Simulation summary

C20H16 (P-1) | TPSS | calculated smallest direct gap: 3.025 eV
rhombohedral graphite (C) (R-3m), at 4 GPa | vdW-DF3-opt1 | volume: 8 Å³ per atom [experiment: C (R-3m) at ambient pressure: volume = 8.74 Å³/atom (diffraction)]